Calculations on a thin (110)-oriented layer of GaN (about 11 Å thick, with Al for the outermost Ga) with PBE0@PBE yield an ionization potential of 6.77 eV.

With PET-OMat-S (machine-learned potential), we obtain for the (11-20) facet of WC-type VN (9.5 Å film) a surface energy per unit area of 3.11 J/m².

With DFT-PBE, we obtain for Cu3AgCl4 (#215) a volume per atom of 21.7 Å³/atom.

Calculations on NiAs-type MnSb with DFT-PBEsol yield a net magnetic moment μ of 1.60 μ_B/atom. In the lab, it shows a saturation moment per atom of 1.75 μB.

With DFT-PBE, we obtain for a (10-10) film of MgTe (about 12 Å thick, with S for the outermost Te) an ionization potential of 5.68 eV.

With CHGNet 0.3.0 (machine-learned potential), we obtain for the (11-20) facet of Sc2CSe (#166) (3.5 Å film) a surface energy per unit area of 1.13 J/m².

Calculations on Mg2CdAg3 (#164) with PET-MAD-S 1.6 (machine-learned potential) yield a volume per atom of 18.2 Å³/atom.

Calculations on a free-standing 2D crystal of BiSbBr6 (#5) (2 layers) with r²SCAN+D3(BJ) yield an E_vac − E_CBM of 4.18 eV.